Simulation summary

DFT-r2SCAN predicts that YNiRuSi2 [#119] has a calculated energy band gap of 0.00 eV.
r2SCANh gives černýite (copper cadmium tin sulphide) a calculated energy band gap of 0.98 eV. Experimentally, Cu2CdSnS4 (I-42m) has a band gap of 1.38 eV (tetragonal).
DFT-HSE06 gives Bi16HfSn15O56 [#148] a calculated energy band gap of 3.77 eV.
r2SCAN+U+rVV10 predicts that CoWTeO6 [#18] has a calculated energy band gap of 3.31 eV.
DFT-HSE06 predicts that ZrBr2Cl2 [#13] has a calculated energy band gap of 4.05 eV.
DFT-HSE06 gives Sr24GaIr7O48 [P-1] a calculated energy band gap of 0.00 eV.
DD-r2SCANH with spin-orbit coupling gives CsLiCl2 [#129] a calculated energy band gap of 8.54 eV.
GW (G0W0 from r2SCAN) predicts that K2P [#166] has a calculated energy band gap of 0.88 eV.
DFT-HSE06 predicts that Cu(C5H3O2N2)(N3) [#15] has a calculated energy band gap of 2.96 eV.
DFT-HSE06 gives PdGa2 [#225] a calculated energy band gap of 0.00 eV.
DFT-HSE06 predicts that potassium trithiotellurite [#14] has a calculated energy band gap of 3.33 eV.
r2SCAN+rVV10 predicts that bismuth copper oxysulfide [#129] has a calculated energy band gap of 0.80 eV. In experiments on it, the band gap is 1.1 eV (tetragonal ZrCuSiAs type, powder, 300 K, UV-Vis diffuse reflectance).